Simulation summary

Within GGA-PBEsol, manganese germanide (Mn₃Ge) [#221] is found to have a volume of 11.7 Å³ per atom. Within GGA-PBE, scandium aluminum indium oxide (Sc₂AlInO₆) [#146] is found to have a volume of 11.4 Å³ per atom. Measurements on V2O5 (Pmmn) find a volume of 12.80 Å³/atom (292 K, diffraction). Within PET-MAD-S 1.6 (machine-learned potential), α-V2O5 [Pmmn] is found to have a volume of 12.9 Å³ per atom. cadmium zinc telluride (Cd₂ZnTe₃) [#119] was studied in GGA-PBEsol, where its volume equals 31.7 Å³ per atom. Within GGA-PBEsol, intermetallic PdHg₂Al [#6] is found to have a volume of 18.9 Å³ per atom. Within r²SCAN, As1 Ga3 N2 [#36] is found to have a volume of 14.4 Å³ per atom. Experimentally, HfGeO4 (I41/a) has a volume of 10.34 Å³/atom (diffraction). Within r²SCAN, HfGeO4 [Cmmm] is found to have a volume of 11.0 Å³ per atom. Within GGA-PBEsol, Al2 C1 N1 Ti4 [#164] is found to have a volume of 13.3 Å³ per atom. Within PET-OMat-S (machine-learned potential), cubic LaH₃ is found to have a volume of 10.8 Å³ per atom. Within GGA-PBEsol, magnesium zinc sulfide (Mg₂ZnS₃) [#164] is found to have a volume of 16.8 Å³ per atom. Within GFN1-xTB (tight binding), C3 Si1 [#42] is found to have a volume of 8.7 Å³ per atom. Br2 Cs3 I2 K1 [#166] was studied in SevenNet-0+D3(BJ) (machine-learned potential) (remark: doubtful: it relaxed to a cell whose proportions differ from the given one's by over 8%), where its volume equals 48.5 Å³ per atom. In the lab, GeO2 (P3121) shows a volume of 13.53 Å³/atom (diffraction). Within MACE-MPA-0 (machine-learned potential), alpha-quartz GeO2 [P3121] is found to have a volume of 14.4 Å³ per atom. sodium lithium selenide (NaLiSe₂) [#156] was studied in revPBE, where its volume equals 24.5 Å³ per atom. Within PET-MAD-S 1.6 (machine-learned potential), C14 ZrAl₂ is found to have a volume of 17.4 Å³ per atom. C2 O6 Ti1 [#21] was studied in GGA-PBEsol, where its volume equals 11.4 Å³ per atom.